DFT results

Task: estimate the PBE result for the (11-20) surface of Ti3HfCN3 (R3m) (7.7 Å film).
Answer: calculated band gap 0.00 eV

Task: estimate the PBE result for a (010) slab of CGe$_4$Si$_3$Sn$_2$ (Imm2) (4.0 Å film).
Answer: calculated band gap 0.00 eV

Q: What does PBEsol+D3(BJ) give for AlInO$_3$ (R3c)?
A: The calculated band gap is 2.25 eV.

In experiments on GaTe0.5Se0.5 (alloy, monoclinic, C2/m), the band gap is 1.8 eV (nanostructure, photoluminescence).
Q: What does PBE+D3 give for a sheet of Ga2TeSe (P3m1) (2 layers)?
A: The calculated band gap is 1.00 eV.

As measured, bulk Cl2Mg (R-3m) has a band gap of 9.2 eV.
Q: What does rVV10 give for a 2D form of beta-Cl$_2$Mg (3 layers)?
A: The calculated band gap is 5.39 eV.

Task: estimate the LDA result for the (110) surface of rock-salt ZrC (Fm-3m) (11.6 Å film).
Answer: calculated band gap 0.00 eV

Task: estimate the LDA result for a sheet of InGaSSe (R3m) (2 layers).
Answer: calculated band gap 1.05 eV

Task: estimate the PBE result for the (110) surface of zinc-blende SnC (F-43m) (5.3 Å film, hydrogen-capped).
Answer: calculated band gap 2.40 eV